DFT results

Compound  Symmetry  System  Method  Compression modulus [GPa]  observed
antifluorite Li$_{2}$O  -  -  DFT-PBEsol  85  bulk modulus = 82 GPa (300 K, from elastic constants by inelastic neutron scattering)
Ru4AlSi3  Im-3m  -  DFT-PBEsol  266  -
double perovskite ScNaCs$_{2}$F$_{6}$  -  -  PET-OMAD-S (machine-learned potential)  38  -
B$_{2}$AsSb  P$\bar{4}$m2  +2.4% equibiaxial strain in (001)  DFT-PBEsol  103  -
ZnCdSe$_{2}$  R3m  -  DFT-PBEsol  57  -
MgSO$_{4}$  I$\bar{4}$  -  DFT-PBEsol  11  MgSO4 (Cmcm): bulk modulus = 64.11 GPa (neutron powder diffraction to 6.4 GPa at room temperature)
Ti2NbAl5  P4/mmm  -  DFT-r2SCAN  125  -
antifluorite Li$_{2}$S  Fm$\bar{3}$m  -  DFT-PBE  41  bulk modulus = 52 GPa
Si$_{5}$Sn  R32  -  DFT-PBEsol  86  -
MoTaN$_{2}$  P$\bar{6}$m2  -  DFT-PBEsol  365  -
B2 ScAg  Pm-3m  -  PET-OMAD-S (machine-learned potential)  86  -
TiHfC$_{2}$  P4/mmm  -  DFT-r2SCAN  247  -